Compound  Symmetry  System  Method  Remark  Result  experimental value
imiterite (Ag2HgS2)  #14  -  r2SCAN+D3(BJ)-ATM  -  cell volume per atom 20 Å³ per atom  volume = 20.34 Å³/atom (diffraction)
CsH2N  -  (110) film, about 10 Å thick (on the ordered crystal's own axes), with Li for the outermost H  HSE12  -  computed E_g 0.8 eV  -
hexagonal HfAu2Al  #194  -  MACE-MPA-0 (machine-learned potential)  -  elastic stiffness constant C44 46.93 GPa; polycrystalline Poisson's ratio ν (Hill average) 0.323; polycrystalline longitudinal elastic wave velocity v_l 4.017 km/s; polycrystalline transverse sound velocity 2.056 km/s; θ_D from the mean sound velocity 260.2 K  -
TaMoSi  -  (010) film, about 12 Å thick ({100} on the underlying tetragonal axes), with Nb for the outermost Ta  vdW-DF2  -  electron work function 3.8 eV  -
monoclinic ZrMoTe4  #8  two-dimensional (2D) nanosheet, thickness of 2 layers  rVV10  doubtful: the average over energy may be far from the value at the Fermi level itself, and can even change the other way  density of states within about 0.2 eV of the Fermi energy 0.703 states/eV per atom  -
triclinic Fe6PdPt3Ni4  #1  -  r2SCAN  -  total magnetic moment per atom 1.6 μB/atom  -
rhombohedral Ca6MoWO12  #148  -  r2SCAN  -  formation energy -3.0 eV atom⁻¹  -
tetragonal SrPt2GaAl  #119  Cu replacing Pt, on 1 of 10 sublattice sites  TM  -  density of states within about 0.4 eV of the Fermi energy 0.469 states/eV per atom  -
tetragonal Ti4RuCoCu2  #99  (1 1 0) slab, thickness t = 4.3 Å  r2SCAN  doubtful  computed E_g 0.0 eV  -
tetragonal holmium orthovanadate  #141  neutral vacant Ho site, supercell size: 36 atoms  PBEsol  -  cell spin magnetic moment 23 μ_B; max. atomic spin moment m_s 4.050 μ_B  -
tetragonal BeFeSi  #107  -  PBEsol  doubtful: it relaxed to a cell whose proportions differ from the given one's by over 8%  cell volume per atom 10 Å³ per atom  -
orthorhombic strontium zirconium selenide  #62  (0 1 0) slab, thickness t = 5.9 Å  HSE06  -  ionization energy 6.5 eV  -
trigonal CoPdNi4  #156  -  SevenNet-0 (machine-learned potential)  -  formation energy 0.1 eV atom⁻¹  -
trigonal SrRhO6At  #149  neutral interstitial At, 27-atom host supercell, chemical potentials taken from the elemental phases  r2SCAN  -  ΔE_f 4.2 eV  -
tetragonal Mn4Fe2Pd2Co3Ni  #107  -  r2SCAN+rVV10  doubtful: it includes the strain energy of another functional's geometry  mixing energy relative to Mn2FePdNi2 and Mn2FePdCo2 in the P4mm structure -23.93 meV atom⁻¹  -
orthorhombic Co5NiGa6  #65  -  PET-OMat-S (machine-learned potential)  -  VRH shear modulus G 43.47 GPa; E_VRH 119.9 GPa; polycrystalline Poisson's ratio ν (Hill average) 0.379; polycrystalline longitudinal elastic wave velocity v_l 5.022 km/s; polycrystalline transverse sound velocity 2.215 km/s; θ_D from the mean sound velocity 324.7 K  -
monoclinic PdNb2S6  #12  -  mTASK  -  density of states within about 0.4 eV of the Fermi energy 0.097 states/eV per atom  -
Ni5AsTe2  I4/mmm  sheet, 1 layer  rev-vdW-DF2  -  electron work function 4.3 eV  -
triclinic CaAsSe3  #1  C replacing As (site 1 of 2), on 1 of 6 sublattice sites  vdW-DF2  -  cell spin magnetic moment 1 μ_B; max. atomic spin moment m_s 0.202 μ_B  -
monoclinic AlIn2GaP3Sb  #6  -  LDA  -  cell volume per atom 24 Å³ per atom  -
hexagonal Ti2TaCu6  #191  (10-10) slab, thickness t = 12.6 Å  SG4  -  density of states within about 0.2 eV of the Fermi energy 0.927 states/eV per atom  -
SrCa8Mg4  C2/m  Hf substituting for Ca (14-fold site), 1 in 16  r2SCAN  -  substitution energy E_sub 2.2 eV  -
orthorhombic Fe5Ni6Ge  #71  (0 0 1) slab, thickness t = 10.5 Å  PBEsol  -  density of states within about 0.2 eV of the Fermi energy 0.869 states/eV per atom; spin polarisation in the vicinity of the Fermi level -49.00 %; max. atomic spin moment m_s 2.974 μ_B  -
Co2PdAl3  P4/mmm  (110) surface, 4.0 Å film  HSE12s  doubtful: it includes the strain energy of another functional's geometry  surface energy per unit area 0.7 J/m^2  -